{"compound": "tetragonal B4S4Si", "space_group": "I-4, #82", "method": "DFT (r2SCAN)", "volume [A^3/atom]": 13.3}
{"compound": "rhombohedral MgO2V", "space_group": "R-3m, #166", "method": "DFT (PBE)", "volume [A^3/atom]": 10.1}
{"compound": "tetragonal H2Li3MnN", "space_group": "P4/nmm, #129", "method": "r2SCAN+rVV10", "volume [A^3/atom]": 9.3}
{"compound": "orthorhombic Bi2S11", "space_group": "Pmn21, #31", "system": "spin-paired calculation", "method": "DFT (r2SCAN)", "volume [A^3/atom]": 36.0}
{"compound": "cubic Re7Si6U4", "space_group": "Im-3m, #229", "measured": "volume = 16.36 Å³/atom (diffraction)", "method": "DFT (r2SCAN)", "volume [A^3/atom]": 16.4}
{"compound": "La(CO3)F", "space_group": "P-62m", "method": "DFT (r2SCAN)", "volume [A^3/atom]": 12.5}
{"compound": "Ca2AuN", "space_group": "Cmcm", "measured": "volume = 19.89 Å³/atom (diffraction)", "method": "DFT (PBE)", "volume [A^3/atom]": 20.1}
{"compound": "Lu3Co8Zn", "space_group": "R-3m", "method": "DFT (r2SCAN)", "volume [A^3/atom]": 14.2}